1. Ba2NiSbO6 (I4/mmm), Sr substituting for Ba, 1 in 6: PBEsol+DMFT maximum dynamically screened moment of a d shell in the paramagnetic state 1.004 μ_B, largest instantaneous d-shell magnetic moment 1.505 μ_B
2. V3SeS3 (Cm, #8): r²SCAN formation energy -1.2 eV atom⁻¹
3. NiMnS4 (C2/m, #12), freestanding sheet, 2L: LDA cleavage energy 0.5 J/m²
4. InAuAg2 (11-20) (P3m1, #156), film thickness 4.5 Å: r²SCAN (remark: doubtful) DOS within ~0.2 eV of E_F 0.408 states/eV per atom
5. KGeO6I (P312, #149), neutral O self-interstitial (O_i), 27 atoms per supercell, pure elements as reference: PBEsol+D3(BJ) (remark: doubtful: it includes the strain energy of another functional's geometry) energy of formation 1.5 eV
6. ZrTaV4 (F-43m), neutral V vacancy, 24-atom cell, from the pure elements: HSE06 (remark: doubtful: it includes the strain energy of another functional's geometry) energy of formation 2.3 eV
7. Sn3NiPt2La3, (10-10) slab, approximately 13 Å thick, indexed in the ordered unit cell, with Y on the outermost La sites: PBEsol avg. NN distance r_NN 2.823 Å, vertical height h between the lowest and highest atoms 11.23 Å, nearest-neighbor distance between a substituted site and the rest of the film 2.850 Å
8. PbSnSSe (Cm), (010) surface, 10.6 Å film: HISS electron affinity 3.9 eV
9. Cs2SnHgBr6 (R-3), neutral Br interstitial, 30-atom cell, from the pure elements: WC (remark: doubtful: it includes the strain energy of another functional's geometry) energy of formation 0.1 eV
10. Zn2SnMgO4 (Cm, #8): r²SCAN formation energy -1.7 eV atom⁻¹
11. K3Na3Bi2 (P3m1), Cs substituting for K (next to 4 Bi, 1 K and 6 Na), 1 in 12: PET-OMAD-S (machine-learned potential) substitution energy 0.2 eV
12. nickel aluminate (I41/amd, #141), substitutional As impurity at the Al site (AsAl), substituted fraction x = 1/8: HISS net magnetic moment of the simulation cell (spin only) 8 μ_B, largest on-site spin moment 1.746 μ_B
13. InSr2SbO6 (C2/m, #12), neutral O vacancy (VO) (4-fold site), 30 atoms/cell: HSE06 calculated max. energy gap near E_F 2.381 eV, calculated E_gap (HOMO-LUMO) 2.381 eV; vs expt.: InSr2SbO6 (P21/c): optical gap 4.0 eV (roughly, leaving aside a weak absorption at lower energies, at room temperature, by diffuse reflectance, on a powder)
14. CuNiCo (110) (P4mm, #99), film thickness 3.5 Å: PBEsol+DMFT maximum dynamically screened moment of a d shell in the paramagnetic state 1.593 μ_B, largest instantaneous d-shell magnetic moment 1.832 μ_B, quasiparticle mass enhancement 4.365
15. In3Au2Sb (P-4m2, #115): r²SCAN+SOC DOS within ~0.4 eV of E_F 0.346 states/eV per atom
16. Al4RhRu3 (110) (P4/mmm, #123), film thickness 8.4 Å: SOGGA calculated bandgap energy 0.0 eV